Computed values

HSE06 predicts that BST50 [#225] (remark: doubtful: it includes the strain energy of another functional's geometry) has an alloy formation enthalpy from the I4/mcm parent compounds SrTiO<sub>3</sub> and BaTiO<sub>3</sub> of 7.769 meV atom⁻¹. LDA gives a sheet of Sb2Te3 [Pnma] (1 layer) an electron affinity (EA) of 4.32 eV. PBE gives a sheet of NaLiNb2Br12 [Pc] (1 layer) (remark: doubtful) an electron band mass of 1.60 m₀. PBE gives Li2AlGaO4 [C2221] a formation enthalpy of -2.39 eV per atom. r2SCAN+SOC predicts that bromine on the tellurium site (next to 3 Mo) in ZrMoTe<sub>4</sub> [#187] (25% Br) (remark: doubtful) has an average DOS within approximately ±0.4 eV of the Fermi level of 0.797 states/eV per atom. PBEsol predicts that Zn<sub>6</sub>Te<sub>3</sub>S<sub>2</sub>Se [#115] has an electron band mass of 0.11 m₀. In experiments on Na2MoO4 (Fd-3m), the optical gap is 4.57 eV (absorption edge from [F(R)hv]^2 plot, UV-Vis diffuse reflectance). B3LYP gives sodium molybdate [#141] a calculated widest gap in the density of states around E<sub>F</sub> of 6.260 eV and a calculated gap between the highest occupied and lowest unoccupied levels of 6.260 eV. HSE06@PBE gives the (111) surface of PbF2 [Fm-3m] (3.4 Å film) an ionisation energy of 7.85 eV. PET-OMat-S (machine-learned potential) gives Sb substituting for Sn in alpha-SnO [P4/nmm] (1 in 16) (remark: doubtful: it includes the strain energy of another functional's geometry) an energy of substitution of 1.01 eV. In the lab, Ta3Sb (Pm-3n) shows a volume of 18.24 Å³/atom (diffraction). PBE gives A15 Ta<sub>3</sub>Sb a mean atomic volume of 18.6 Å3/atom. PBEsol gives Na3I2Cl [C2/c] (remark: doubtful) a reciprocal of the direction-averaged inverse hole effective mass of 1.010 m₀. PET-OMat-S (machine-learned potential) predicts that the (010) surface of HfZrO4 [Pmmn] (5.3 Å film) has a surface formation energy of 1.67 J m⁻². PBEsol predicts that Mg<sub>2</sub>Cd<sub>2</sub>HgS<sub>5</sub> [#160] has a bulk modulus B of 60 GPa. PBE+D3(BJ)+SOC predicts that the zinc-blende magnesium selenide (110) surface [#216] (8.4 Å film) has an electron affinity (EA) of 3.46 eV. HSE06@PBE predicts that a nanosheet of HfSSe [#12] (3 layers) has an electron affinity (EA) of 4.80 eV. As measured, bulk SiO2 (phase not stated) has a band gap of 9.0 eV (300 K). WC gives the alpha-cristobalite silica (001) surface [#92] (7.0 Å film) a calculated bandgap of 3.66 eV. PET-OMat-S (machine-learned potential) predicts that neutral cobalt on the indium site in Co<sub>3</sub>InSnS<sub>2</sub> [#166] (28-atom cell, from the pure elements) has a formation enthalpy of 2.49 eV. PBE predicts that the (11-20) surface of Ga2AlAs3 [P3m1] (8.1 Å film) has an ionisation energy of 5.11 eV. HSE03 predicts that the (111) surface of Cs2SnI6 [Fm-3m] (6.7 Å film) has an electron affinity (EA) of 5.01 eV. Measurements on SnO2 (rutile, P42/mnm) find an ionisation energy of 8.5 eV. MS2 predicts that the rutile tin dioxide (100) surface [#136] (12.1 Å film) has an ionisation energy of 8.27 eV. HSE06@PBE gives the rock-salt magnesium sulfide (110) surface [#225] (11.0 Å film) a calculated minimum vertical band gap of 2.805 eV. PBE+D3(BJ) predicts that beta-germanium nitride [#176] has a calculated widest gap in the density of states around E<sub>F</sub> of 2.173 eV and a calculated gap between the highest occupied and lowest unoccupied levels of 2.173 eV. Experimentally, bulk Zn2Te3O8 (C2/c) has a band gap of 3.75 eV (single crystal, optical absorption). SCAN predicts that the (001) surface of Zn2Te3O8 [C2/c] (5.8 Å film) has a calculated bandgap of 3.68 eV. PBEsol gives the neutral indium vacancy (site 1 of 6) in In<sub>6</sub>P<sub>4</sub>SbAs [#6] (24-atom cell) a calculated gap between the highest occupied and lowest unoccupied levels of 0.000 eV.